Calculated properties

Cu2BaO2 (I4_1/amd, No. 141) | rigid-ion Morse (force field) (remark: doubtful: it relaxed to a cell whose proportions differ from the given one's by over 8%) | atomic volume: 16 Å³ per atom [expt.: volume = 16.48 Å³/atom (diffraction)]
ordered MnS0.5Te0.5 (Pmc2_1, No. 26) | PBEsol+SOC | average DOS within approximately ±0.2 eV of the Fermi level: 0.598 states/eV per atom | largest on-site spin moment: 4.271 Bohr magnetons | maximum absolute m_orb over all atomic sites: 0.023 Bohr magnetons
Mg2PbF6 (P-31m) | DFT (r2SCAN) (remark: doubtful) | electron band mass: 0.70 m_e
dicobalt carbide (Pnnm, No. 58), uniaxial [100] strain of -2.25%, laterally clamped | DFT-PBEsol | E_strain: 5.529 meV/atom | stress along the uniaxial loading direction (positive for tension): -9.223 GPa
GaTa2C (R-3m, No. 166) | DFT-PBEsol | average DOS within approximately ±0.2 eV of the Fermi level: 0.450 states/eV per atom | average Fermi velocity: 5.140 10⁵ m/s
In2B2As3Sb (Fmm2, No. 42) | DFT-PBEsol | atomic volume: 21 Å³ per atom
B2 AlPd (Pm-3m, No. 221), +0.8% (001) biaxial strain | DFT (LDA) (remark: doubtful: the k-mesh, or the interpolation on it, may be too coarse) | E_strain: 0.296 meV/atom | mean in-plane stress (negative in compression): 0.685 GPa
Ga5Ir2 (C2/c, No. 15) | PET-OMat-S (machine-learned potential) | atomic volume: 17 Å³ per atom
LiOsCl6 (R-3m), at 1 GPa | MGGAC (remark: doubtful: the cells may be in different spin or electronic states, so their differences needn't come from the stated change) | magnetic moment: 0.4 μB per atom
TaMnPt2 (I4/mmm) | PET-OMat-S (machine-learned potential) | atomic volume: 15 Å³ per atom
WHf2S5Te (P3m1, No. 156) | hybrid DFT (HSE06) | calculated bandgap energy: 0.0 eV
niobium diselenide (P6_3/mmc, No. 194) | MACE-MPA-0 (machine-learned potential) (remark: doubtful: it includes the strain energy of another functional's geometry) | E_form: -0.8 eV atom⁻¹
manganese disulfide (P-3m1, No. 164) | rev-vdW-DF2 | magnetic moment: 0.9 μB per atom
RhIrV2 (Cmmm, No. 65) | DFT (r2SCAN) | lattice parameter a: 5.737 Å | lattice constant b: 6.709 Å | unit cell dimension c: 5.603 Å | ρ_calc: 12.23 g/cm³ | mean distance to the closest neighbouring atom: 2.481 Å | shortest center-to-vertex distance in the Ir coordination polyhedron: 2.629 Å
FeRbF6 (R-3, No. 148) | RS-DDH | calculated bandgap energy: 5.2 eV
W3S5Se (P3m1, No. 156) | DD-r²SCANH | calculated bandgap energy: 1.3 eV